Computed values

compound; symmetry; system; method; remark; result; experiment
Ni10SiGe; P-1; -; WC; -; "DOS within ~0.4 eV of E_F 1.363 states/eV per atom; largest on-site spin moment 0.002 μ_B"; -
trigonal Zr3S2Se4; P-3m1; +1% biaxial strain in the (0001) plane; r2SCAN+D3(BJ); -; "cell parameter a 3.786 Å; cell parameter along the c axis 18.10 Å; crystal density 4.830 g/cc; mean nearest-neighbor separation 2.655 Å; shortest S–neighbor distance in the first coordination shell 2.588 Å; largest S–ligand distance in the first coordination shell 2.588 Å"; -
trigonal LaGa2Si2; P-3m1; -; PBEsol; -; "DOS within ~0.2 eV of E_F 0.425 states/eV per atom; free-carrier plasma energy averaged over all directions 4.184 eV; intraband plasma energy for polarisation parallel to the basal plane 4.723 eV; intraband plasma energy for polarisation parallel to the c axis 2.813 eV; orientation-averaged ρλ product 17.93 10⁻¹⁶ Ω m²; ρλ perpendicular to the c-axis 14.80 10⁻¹⁶ Ω m²"; -
cubic TiAgCuSn; F-43m; on the lattice of TiRhCuSn; PBEsol+DMFT; -; "highest long-lived on-site d-electron moment in the paramagnetic (PM) phase 0.457 μ_B; highest instantaneous on-site magnetic moment of the d electrons 1.742 μ_B; ratio of the quasiparticle effective mass to the band mass 1.369"; -
wurtzite ZnTe; P63mc; -; r2SCAN; -; "lowest zone-center optical phonon frequency (negative if imaginary) 42.69 cm^-1; mean high-frequency relative permittivity 7.648; orientationally averaged refractive index in the long-wavelength limit 2.765"; "ZnTe (F-43m): electronic permittivity 7.28; ZnTe (cubic, point group -43m, F-43m): refractive index 2.93 (single crystal, at 690 nm)"
hexagonal HfTiCu4Al2; P-6m2; -; BLYP; doubtful: it includes the strain energy of another functional's geometry; formation energy -0.29 eV per atom; -
CdIn2HfO6; R3; -; r2SCAN; -; theoretical E_g^dir 2.748 eV; -
orthorhombic Rb2PtSe2; Immm; -; B3LYP; -; lowest zone-center optical phonon frequency (negative if imaginary) 46.04 cm^-1; -
trigonal Hf2C; P-31m; -; rSCAN; -; DOS within ~0.2 eV of E_F 0.800 states/eV per atom; -
tetragonal Cd2GeS4; I-42m; -; vdW-DF-cx; -; electron effective mass 0.22 m_e; -
tetragonal YScOSe2; P4/nmm; -; HISS+SOC; -; theoretical band gap E_g 0.83 eV; -
trigonal Pt7Ni2; P-31m; +2.4% biaxial strain in the (11-20) plane; r2SCAN; -; cell volume per atom 14.9 A^3/atom; -
tetragonal PbCaF4; I41/amd; -; LDA; without LO-TO splitting; highest Γ-point phonon frequency 379 cm^-1; -
trigonal In4Ga2As3Sb3; P3m1; -; r2SCAN; -; cell volume per atom 29.9 A^3/atom; -
orthorhombic Mo2WTiSi4; Pmm2; -; PBEsol; -; formation energy -0.33 eV per atom; -
CaY3; P-6m2; -; PBEsol; -; "ρλ perpendicular to the c-axis 22.88 10⁻¹⁶ Ω m²; bulk resistivity × MFP, c direction 23.47 10⁻¹⁶ Ω m²"; -
SrRu3Ga2; P6/mmm; -; PET-OMat-S (machine-learned potential); -; "Hill-averaged shear modulus G_H 45.87 GPa; aggregate Young's modulus Y (VRH) 122.8 GPa; elastic stiffness constant C11 157.8 GPa; elastic stiffness constant C12 100.2 GPa; elastic stiffness constant C13 102.0 GPa; elastic stiffness constant C33 237.3 GPa"; -
rhombohedral KInO2; R-3m; on the lattice of KLuO2; r2SCAN; -; theoretical band gap E_g 2.55 eV; -
triclinic GaB4As3PSb; P1; -0.8% uniaxial strain along [100]; PBEsol; without LO-TO splitting; highest Γ-point phonon frequency 702 cm^-1; -
rhombohedral ordered Ga0.5Al0.5N; R3m; +1% biaxial strain in the (0001) plane; r2SCAN; -; out-of-plane strain normal to (0001) -0.380 %; -
orthorhombic AgCu; Amm2; -; r2SCAN; -; cell volume per atom 16.5 A^3/atom; -
rhombohedral KNbO3; R3m; +1.5% shear strain between [11-20] and [1-100]; r2SCAN; -; "mean nearest-neighbor separation 2.060 Å; shortest O–neighbor distance in the first coordination shell 1.882 Å; largest O–ligand distance in the first coordination shell 2.167 Å"; -
rhombohedral ordered In0.8Ga0.2N; R3m; -; PET-MAD-S 1.6 (machine-learned potential); -; "elastic stiffness constant C44 48.93 GPa; ν_VRH 0.324; Vickers hardness (empirical model) 8.774 GPa; v_L (polycrystal) 5.747 km s⁻¹; isotropic aggregate V_S 2.935 km s⁻¹; Debye temperature from elastic wave velocities 399.2 K"; -
rhombohedral ordered Sc0.5In0.5N; R-3m; at 3 GPa; PBEsol; -; cell volume per atom 11.6 A^3/atom; -
AlBP2; Pmc21; -; r2SCAN; -; "directionally averaged lattice thermal conductivity κ_L at 300 K 85.43 W/m-K; κ_l,avg (300 K, no isotope scattering) 86.53 W/m-K"; -
trigonal Ti2CB; P-3m1; -; PBEsol; -; cell volume per atom 10.6 A^3/atom; -
orthorhombic VRuO4; Cmmm; -; HSE06; -; bulk modulus B_0 280 GPa; -
monoclinic MgZn2Hg3S5Se; Cm; -; LDA; -; hole conductivity effective mass (directional harmonic mean) 0.130 m_e; -
Au3In; Pmmn; -; r2SCAN; -; lowest zone-center optical phonon frequency (negative if imaginary) 40.45 cm^-1; -
cubic ZnSn2; Fm-3m; -; PBEsol; -; lowest zone-center optical phonon frequency (negative if imaginary) 78.04 cm^-1; -
Ta3Ga; P4/mmm; -; HISS; -; lowest zone-center optical phonon frequency (negative if imaginary) 118.2 cm^-1; -
Mo3WO12; P1; +1.5% biaxial strain in the (001) plane; r2SCAN; -; "lowest zone-center optical phonon frequency (negative if imaginary) 49.40 cm^-1; mean high-frequency relative permittivity 5.304; orientationally averaged refractive index in the long-wavelength limit 2.303"; -